Calculated properties

r²SCAN run on SnSi4Ge11 (Pm), -1% (010) biaxial strain finished: lattice parameter a = 6.849 Å, b = 4.020 Å, c-axis length = 13.01 Å, D_calc = 4.776 g/cm³, mean nearest-neighbour (NN) spacing = 2.404 Å, d_min(Si–first shell) = 2.310 Å
MACE-MPA-0 (machine-learned potential) run on Mg4SnSiO8 (F-43m), +1.5% (001) biaxial strain finished: volume = 11.0 Å3/atom
B3LYP run on Na2La2Sn3O10 (I4/mmm) finished: theoretical direct gap Eg,dir = 3.788 eV
MACE-MPA-0 (machine-learned potential) run on chromium vanadate (CrVO4) (Cmmm), initial structure: P2/m finished: volume = 10.2 Å3/atom [observed: CrVO4 (Cmcm): volume 11.38 Å³/atom (diffraction)]
GGA-PBE run on WVO4 (Pmma) finished: ΔHf = -1.99 eV/atom
PBE0@PBE run on Au2MgSiS4 (I-42m), at a pressure of 4 GPa finished: theoretical E_gap = 2.32 eV
rev-vdW-DF2 run on WPF (P-6m2), at a pressure of 1 GPa finished: theoretical E_gap = 0.00 eV
GGA-PBE run on Si6GeC5 (P31m) finished: volume = 12.0 Å3/atom
GGA-PBE run on B12PbGe (P4/mmm) (remark: doubtful) finished: hole effective mass (harmonic mean over directions) = 0.397 mₑ
LDA run on In4NAs3 (Cmmm) finished: volume = 19.7 Å3/atom
PBE+D3(BJ) run on RbSn2PCl6 (P4/mmm), +2.4% (100) biaxial strain finished: DOS within ~0.2 eV of EF = 1.456 states/eV per atom
GGA-PBE run on K3NaCr2O8 (P-3m1) (remark: doubtful) finished: conduction-band effective mass = 5.60 mₑ
GW (G0W0 from PBE) run on rhombohedral barium titanate (R3m) finished: theoretical direct gap Eg,dir = 4.743 eV [observed: BaTiO3 (tetragonal, P4mm): smallest direct gap 3.05 eV (single crystal, 298 K, from k^2 extrapolation, optical absorption edge)]
PBE+D3(BJ) run on SbTaSe4 (P-6m2), -3% equibiaxial strain in (0001), other strain components zero finished: theoretical E_gap = 0.00 eV
GGA-PBEsol run on B2 CaPd (remark: doubtful) finished: average vF = 6.515 10⁵ m/s
r²SCAN run on orthorhombic WSnO4, +2.4% (010) biaxial strain finished: ΔE vs. the undeformed cell = 6.436 meV atom⁻¹, average in-plane stress (tensile positive) = 3.220 GPa
PBEsol+U run on TaSbO5 (Pm) finished: conduction-band effective mass = 0.47 mₑ
GGA-PBE run on titanium carbide (TiC) (P63/mmc), +2% (10-10) biaxial strain finished: DOS within ~0.2 eV of EF = 0.116 states/eV per atom
MACE-MPA-0+D3(BJ) (machine-learned potential) run on Sr2HfZrO6 (I4/m), -3% (110) biaxial strain finished: ΔE vs. the undeformed cell = 31.11 meV atom⁻¹, average in-plane stress (tensile positive) = -12.55 GPa
GGA-PBE run on Mg7SiN6 (Ibam) finished: lattice parameter a = 5.490 Å, b = 10.28 Å, c-axis length = 11.49 Å, D_calc = 2.891 g/cm³, mean nearest-neighbour (NN) spacing = 1.987 Å, d_min(N–first shell) = 1.763 Å
PW91 run on cubic Laves phase NaPt2, at a pressure of 2.5 GPa finished: volume = 17.9 Å3/atom [observed: NaPt2 (Fd-3m) at ambient pressure: volume 17.45 Å³/atom (diffraction)]
GGA-PBE run on Ti4Co7Al6 (Im-3m) (remark: doubtful: it includes the strain energy of another functional's geometry) finished: ΔHf = -0.35 eV/atom
LDA run on GeSb2S4, 2D sheet finished: lattice parameter a = 3.769 Å, mean nearest-neighbour (NN) spacing = 2.614 Å, out-of-plane distance between the outermost atoms = 9.712 Å
r²SCAN run on BaAlSi (P-6m2), -1.5% equibiaxial strain in (0001), other strain components zero finished: lowest ω_opt(Γ) (< 0 if imaginary) = 116.1 1/cm
GGA-PBEsol run on Na3Cr3GeO8 (P2/m), -2% axial strain in the [010] direction finished: longest Cr–X distance (X = first-shell neighbor) = 2.009 Å, mean strain normal to the load axis = 0.446 %
GGA-PBE run on magnesiochromite (magnesium chromite), at a pressure of 5 GPa finished: magnetization M = 0.86 μ_B/atom
r²SCAN run on zinc silicon phosphide (ZnSiP2) (Pmm2) finished: energy relative to the ordered I-42d structure = 47.98 meV atom⁻¹
GGA-PBEsol run on CePdGa6 (P4/mmm), -1% biaxial strain in the (100) plane finished: ΔE vs. the undeformed cell = 1.563 meV atom⁻¹, average in-plane stress (tensile positive) = -1.380 GPa
HSE06@PBE run on 2H-zinc sulfide, -2% (0001) biaxial strain finished: theoretical direct gap Eg,dir = 3.238 eV [observed: unstrained ZnS (2H, P63mc): band gap 3.91 eV (2 K, gap at Gamma)]
GGA-PBE run on HfMo3N4 (P4/mmm) finished: D_calc = 10.21 g/cm³, mean nearest-neighbour (NN) spacing = 2.150 Å, lattice parameter a = 3.108 Å, c-axis length = 8.794 Å, average distance from the Mo site to its 6 nearest neighbors = 2.198 Å
GGA-PBEsol run on CuPt-ordered Ga2PAs (R3m) finished: elastic tensor component C13 = 36.06 GPa, elastic tensor component C33 = 159.3 GPa, elastic tensor component C44 = 42.53 GPa, VRH Poisson's ratio = 0.241, Vickers hardness (empirical model) = 7.254 GPa, longitudinal wave velocity of the polycrystalline aggregate = 5.434 km s⁻¹
MACE-MPA-0 (machine-learned potential) run on In3GaN2As2 (P3m1) finished: elastic tensor component C44 = 26.81 GPa, VRH Poisson's ratio = 0.317, Vickers hardness (empirical model) = 4.731 GPa, longitudinal wave velocity of the polycrystalline aggregate = 4.447 km s⁻¹, polycrystalline shear wave velocity = 2.303 km s⁻¹, Debye temperature ΘD from the average sound velocity = 279.1 K